Compound; Space group; Case; measured; Method; Remark; Result
GaB₃N₂As₂; R3m; -; -; rev-vdW-DF2; -; density of states N(E) averaged over approximately E_F ± 0.2 eV 0.028 states/eV per atom
TaNbCo4; F-43m; -; -; LDA; -; "density of states N(E) averaged over approximately E_F ± 0.2 eV 1.538 states/eV per atom; maximum spin magnetic moment on a single atom 0.000 μB"
Li₂MgIn; Fm3̄m; -; -; GGA-PBE; -; "density of states N(E) averaged over approximately E_F ± 0.2 eV 0.301 states/eV per atom; mean Fermi speed 10.07 10⁵ m/s"
ordered Sn₀.₃₇₅Ge₀.₆₂₅; Pm; (001) in-plane biaxial strain of +1%; -; GGA-PBEsol; -; "density of states N(E) averaged over approximately E_F ± 0.2 eV 0.124 states/eV per atom; E_strain 1.631 meV atom⁻¹; mean biaxial stress (tension positive) 1.058 GPa"
dicalcium stannide (Ca₂Sn); P6₃/mmc; -; -; r²SCAN; -; density of states N(E) averaged over approximately E_F ± 0.2 eV 0.095 states/eV per atom
Cu₃Se₂; P4mm; lattice fixed to that of Cu₃Te₂; -; GGA-PBEsol; -; density of states N(E) averaged over approximately E_F ± 0.2 eV 0.613 states/eV per atom
VW₂CN₂; Cm; (010) in-plane biaxial strain of -3%; -; GGA-PBEsol; -; "density of states N(E) averaged over approximately E_F ± 0.2 eV 0.309 states/eV per atom; E_strain 53.25 meV atom⁻¹; mean biaxial stress (tension positive) -30.12 GPa"
TiWRu2; P4/mmm; -; -; PBE+SOC; -; "density of states N(E) averaged over approximately E_F ± 0.2 eV 0.728 states/eV per atom; mean Fermi speed 4.422 10⁵ m/s"
PtFe; R3̄m; -; PtFe (P4/mmm): ordered moment 2.8 μB (for Fe); GGA-PBEsol; -; "density of states N(E) averaged over approximately E_F ± 0.2 eV 0.821 states/eV per atom; mean Fermi speed 4.235 10⁵ m/s; spin polarization near the Fermi level -53.79 %; maximum spin magnetic moment on a single atom 2.933 μB"
Zr3Nb3C4; P3m1; -; -; optB88-vdW; doubtful; density of states N(E) averaged over approximately E_F ± 0.2 eV 0.598 states/eV per atom
TaPbSe₂; P6̄m2; -; -; LDA; -; "density of states N(E) averaged over approximately E_F ± 0.2 eV 0.439 states/eV per atom; mean Fermi speed 4.885 10⁵ m/s"
FeNbTe₃; P2₁/m; collinear AFM, moments changing sign from one (010) plane to the next; -; vdW-DF-cx; -; "density of states N(E) averaged over approximately E_F ± 0.2 eV 0.607 states/eV per atom; maximum spin magnetic moment on a single atom 1.880 μB"
Ti₃CoPd₂Ge₃; Amm2; sheared by +2.25% between the [010] and [001] axes; -; GGA-PBEsol; -; density of states N(E) averaged over approximately E_F ± 0.2 eV 0.773 states/eV per atom
Zr₆NiTe₂; P6̄2m; (0001) in-plane biaxial strain of +3.6%; -; LAK; -; density of states N(E) averaged over approximately E_F ± 0.2 eV 0.635 states/eV per atom
ordered AuGaSe₁.₅Te₀.₅; P3m1; -; -; RPBE+D3; -; density of states N(E) averaged over approximately E_F ± 0.2 eV 0.329 states/eV per atom
germanium (Ge); Ia3̄; (111) in-plane biaxial strain of -2%; -; r²SCAN; -; density of states N(E) averaged over approximately E_F ± 0.2 eV 0.155 states/eV per atom